DFT results

HSE gives Sn5Mg2S5Se2 [R3m] (-1.6% (10-10) biaxial strain) a density of states within about 0.4 eV of the Fermi level of 0.035 states/eV per atom.
GGA-PBEsol gives Mn2Co3Al [P-3m1] a volume of 11.1 Å³ per atom.
DFT-LDA gives Zr4AsSe5 [C2/m] (biaxially strained by +2.4% in the (001) plane, cell otherwise fixed) a computed band gap of 0.00 eV.
SevenNet-l3i5 (machine-learned potential) predicts that PdCoB2 [Pmc21] has an energy of formation of -0.15 eV per atom.
r²SCAN gives CsMnI3 [Pm-3m] (remark: doubtful) a hole mass (harmonic mean over directions) of 0.786 m_e.
PET-OMAD-S (machine-learned potential) gives NbTiSc2Ge2 [P-4m2] (-3% (001) biaxial strain) an energy relative to the unstrained cell of 19.38 meV/atom and a mean in-plane stress, positive in tension of -6.009 GPa.
GGA-PBEsol predicts that Al3Cu3Ni3NbTi2 [Imm2] (at 10 GPa) has a volume of 12.3 Å³ per atom.
GGA-PBEsol gives Ni2RhCr [F222] (+2.4% (001) biaxial strain) (remark: doubtful: it relaxed to a cell whose proportions differ from the given one's by over 8%) a volume of 11.7 Å³ per atom.
GGA-PBEsol predicts that MgZn2O3 [I-4m2] (+2% biaxial strain in the (110) plane) has a volume of 11.9 Å³ per atom.
In experiments on unstrained Si (Ia-3), the volume is 18.26 Å³/atom (diffraction). GGA-PBEsol predicts that Si [Ia-3] (+2.4% uniaxial strain along [001]) has a volume of 18.3 Å³ per atom.
GGA-PBEsol gives Ru3PtAl4 [R-3m] (-1.5% biaxial strain in the (0001) plane) a density of states within about 0.2 eV of the Fermi level of 0.381 states/eV per atom, an energy relative to the unstrained cell of 8.451 meV/atom and a mean in-plane stress, positive in tension of -6.814 GPa.
GGA-PBEsol predicts that CuSrO2 [Cmmm] has a volume of 13.0 Å³ per atom.
r²SCAN gives Cu2Fe3Ir3 [Cmmm] (-3.6% (001) biaxial strain) a net moment of 1.37 μB per atom.
DFT-LDA predicts that Ti5Co2 [C2/c] (at 10 GPa) has a computed band gap of 0.00 eV.
MACE-MPA-0 (machine-learned potential) predicts that K5PtAgO2 [P4/mmm] has a shear modulus (Hill average) of 11.35 GPa, a Young's modulus (Hill average) of 28.26 GPa, an elastic constant C11 of 34.46 GPa, an elastic constant C12 of 5.13 GPa, an elastic constant C13 of 8.30 GPa and an elastic constant C33 of 60.28 GPa.
r²SCAN predicts that Hf3Zr2N4 [C2/m] (at 5 GPa) has a volume of 12.8 Å³ per atom.
r2SCAN+SOC gives Ga2AuPd [P4/mmm] a density of states within about 0.2 eV of the Fermi level of 0.259 states/eV per atom.
GGA-PBEsol predicts that NpAs2 (neptunium diarsenide) [Cmce] has an energy of formation of -0.42 eV per atom.
GGA-PBEsol gives GaInSe2 [P4/mmm] a density of states within about 0.2 eV of the Fermi level of 0.395 states/eV per atom, a mean Fermi velocity of 8.118 10⁵ m/s, a shear modulus (Hill average) of 20.49 GPa, a Young's modulus (Hill average) of 55.29 GPa, an elastic constant C11 of 81.87 GPa and an elastic constant C12 of 44.12 GPa.
r²SCAN predicts that NbAuIn [P63/mmc] (on the lattice of NbAuAl) has a mean distance to the nearest neighbour of 2.688 Å and a mean distance from the In site to its 3 nearest neighbours of 2.562 Å.
r²SCAN gives NbCu7 [Fm-3m] (-1.6% biaxial strain in the (001) plane) (remark: doubtful) a density of states within about 0.2 eV of the Fermi level of 0.447 states/eV per atom and a largest spin moment on one atom of 1.036 μB.
GGA-PBEsol predicts that MoSr3O6 [P21/c] (+1% (100) biaxial strain) has a volume of 14.6 Å³ per atom.
GGA-PBEsol gives SnPbLi2S2Se2 [P2] (+1.5% (001) biaxial strain) an energy relative to the unstrained cell of 1.715 meV/atom and a mean in-plane stress, positive in tension of 0.876 GPa.
GGA-PBEsol gives GaCoFeV [F-43m] (ε_[001] = +1.6%, uniaxial) a net moment of 0.24 μB per atom.
r²SCAN predicts that CrIrSc2O8 [Cmmm] has an energy of formation of -2.31 eV per atom.
r²SCAN gives Pb2SeS3 [Pma2] an energy relative to the Fmm2 order of -0.481 meV/atom.
optPBE-vdW predicts that Ga5Al3Ca2 [P2] has a density of states within about 0.2 eV of the Fermi level of 0.217 states/eV per atom and an energy relative to the C222 order of 36.78 meV/atom.
r²SCAN gives Al4InAsPSb3 [P1] (P1 atomic arrangement with 60% mixed pairs) a volume of 27.0 Å³ per atom.
GGA-PBEsol gives CoIrScGe [F-43m] (lattice parameters set to ScIrCoSn values) a density of states within about 0.2 eV of the Fermi level of 0.352 states/eV per atom, a mean Fermi velocity of 4.430 10⁵ m/s, a spin polarisation near the Fermi level of 85.57 %, a shear modulus (Hill average) of 35.22 GPa, a Young's modulus (Hill average) of 95.51 GPa and an elastic constant C11 of 152.2 GPa.
HSE predicts that Zr3GeO8 [I-42m] (at 1.5 GPa) has a computed smallest direct gap of 6.004 eV and a hole mass (harmonic mean over directions) of 1.895 m_e.
r²SCAN predicts that Ni3PtFe2 [P4/mmm] (-0.8% (001) biaxial strain) has a density of states within about 0.2 eV of the Fermi level of 0.902 states/eV per atom, a spin polarisation near the Fermi level of -61.33 % and a largest spin moment on one atom of 2.934 μB.
r²SCAN predicts that ZnAl2O4 [Cmcm] has a mean electron mass of 0.35 electron masses.